Computed values

Task: estimate the N12 result for AuNi2S4V (space group No. 111) (fixed AgNi2VS4 cell).
Answer: magnetic moment 0.17 μ_B/atom

Q: What does optB86b-vdW give for SSe3SnTi (space group No. 6)?
A: The heat of formation is -0.77 eV per atom.

Task: estimate the PBEsol+D3(BJ) result for ordered In0.5Al0.5Cl3 (space group No. 5).
Answer: hole conductivity effective mass (directional harmonic mean) 1.905 m₀ and median energy of optical transitions 8.993 eV

Q: What does r2SCAN meta-GGA give for La2ScLuO6 (space group Pm) (on the lattice of La2YLuO6) (remark: doubtful)?
A: The hole conductivity effective mass (directional harmonic mean) is 3.154 m₀.

Q: What does GGA-PBEsol give for barium metaniobate (space group No. 51)?
A: The volume is 13.9 A^3/atom.
Experiment gives BaNb2O6 (P21/c) a volume of 13.86 Å³/atom (diffraction).

Task: estimate the mBEEF result for AlLa2 (space group No. 62).
Answer: volume 30.1 A^3/atom

Task: estimate the MS-B86bl result for CoHfSi (space group No. 62) ((001) biaxial strain, ε = -2.4%).
Answer: computed band gap 0.00 eV

Q: What does rev-vdW-DF2 give for Al3In4N4P3 (space group Imm2)?
A: The volume is 17.4 A^3/atom.